Computed values

Compound	Symmetry	System	lab value	Method	Remark	Result
MgSO₄	No. 63	-	-	DSH	-	computed energy gap 10.47 eV
Bi₂Ag₂RbCs₃	No. 6	-	-	LC-ωPBE	-	θ_D from elastic constants 102.8 K
NbRuNiAl	I-4m2	-	-	DFT-HSE06	-	C33 318.7 GPa; C44 107.5 GPa; polycrystalline Poisson's ratio ν (Hill average) 0.326; polycrystalline longitudinal elastic wave velocity v_l 6.355 km s⁻¹; transverse elastic wave velocity in the polycrystal 3.231 km s⁻¹; θ_D from elastic constants 448.8 K
AlInCu₂S₂Se₂	No. 1	-	-	DFT-PBEsol	-	m_h* (harmonic average over directions) 0.386 m_0; Hill shear modulus 28.00 GPa; Young's modulus (Voigt–Reuss–Hill average) 74.69 GPa; polycrystalline Poisson's ratio ν (Hill average) 0.334; polycrystalline longitudinal elastic wave velocity v_l 4.799 km s⁻¹
TiSi₂C₃	No. 156	-	-	TPSS	doubtful: it includes the strain energy of another functional's geometry	E_form -0.23 eV atom⁻¹
TiGe	No. 123	-	-	DFT (LDA)	-	density of states within about 0.2 eV of the Fermi energy 0.594 states/eV per atom
PtNi5	P-6m2	+1.5% biaxial strain in the (0001) plane	-	DFT-r2SCAN	-	V/N 11.9 Å^3/atom
Ca₂AsPS₆	No. 146	-	-	vdW-DF3-opt2	-	V/N 23.9 Å^3/atom
CrB-type NiB	-	under uniaxial strain of -3% in the [010] direction	-	MACE-MPA-0 (machine-learned potential)	-	lowest q = 0 optical phonon frequency ν_opt (minus sign if imaginary) 206.0 cm-1
Ni₄FeGe₃	No. 123	-	-	PBEsol+DMFT	-	maximum long-time d-shell magnetic moment in the paramagnetic phase 2.324 μB; max. instantaneous d moment 2.587 μB
In₂CdSiAs₄	No. 121	-	-	DFT-PBEsol	-	K_0 61 GPa
CdMg₃Au₂Pd₆	No. 107	-	-	DFT-PBEsol	-	density of states within about 0.4 eV of the Fermi energy 0.297 states/eV per atom
ZnCdMgS₃	No. 156	-	-	DFT-PBEsol	-	C13 44.76 GPa; C33 113.3 GPa; C44 16.99 GPa; polycrystalline Poisson's ratio ν (Hill average) 0.354; polycrystalline longitudinal elastic wave velocity v_l 4.966 km s⁻¹; transverse elastic wave velocity in the polycrystal 2.358 km s⁻¹
Mg2SO	Cmmm	+3.6% shear strain between [010] and [100]	-	OFR2	-	E_strain 0.875 meV/atom; shear stress 0.485 GPa
CoSiSO₂	No. 26	at a pressure of 4 GPa	-	HISS	-	largest local magnetic moment (spin contribution) 0.986 μB
3R-InAgO₂	-	under uniaxial strain of +1.2% in the [11̄00] direction	unstrained InAgO2 (R-3m): volume = 14.63 Å³/atom (diffraction)	DFT-HSE06	-	V/N 14.9 Å^3/atom
AlGa₃P₂Sb₂	No. 156	at the lattice parameters of Ga₃AlP₂As₂	-	DFT-PBEsol	-	density of states within about 0.2 eV of the Fermi energy 0.066 states/eV per atom
ReIr5	Cmmm	+3% biaxial strain in the (001) plane, other dimensions held	-	DFT-r2SCAN	-	density of states within about 0.2 eV of the Fermi energy 0.793 states/eV per atom; E_strain 64.09 meV/atom; mean in-plane normal stress in the tension-positive convention 22.16 GPa
m-NbLaO₄	-	-2.4% isotropic strain within the (001) plane	unstrained NbLaO4 (C2/c): static permittivity = 19.3 (ceramic, microwave frequency)	DFT-r2SCAN	-	ε_s 22.2
Ga₂InP₃	No. 36	-2.4% isotropic strain within the (100) plane	-	DFT-HSE06	-	computed energy gap 1.81 eV
Mn₂SrP₂	No. 69	-	-	DFT-PBEsol	-	crystal density 5.249 g/cm3; ⟨d_NN⟩ 2.421 Å; average distance from Sr to its 16 nearest neighbors 3.307 Å
SnGa₂PdCa	No. 42	-	-	DFT-HSE06	-	density of states within about 0.4 eV of the Fermi energy 0.265 states/eV per atom
2H-SnS₂	No. 164	+0.8% isotropic strain within the (101̄0) plane	-	rVV10	-	E_strain 0.729 meV/atom; mean in-plane normal stress in the tension-positive convention 0.608 GPa
ordered Si₀.₅Ge₀.₂₅Sn₀.₂₅	No. 156	(101̄0) biaxial strain, ε_∥ = -3%, ε_⊥ = 0	-	DFT-PBEsol	-	⟨d_NN⟩ 2.399 Å; shortest Ge–X distance (X in the first shell) 2.347 Å; distance from germanium to the furthest atom in its first coordination sphere 2.521 Å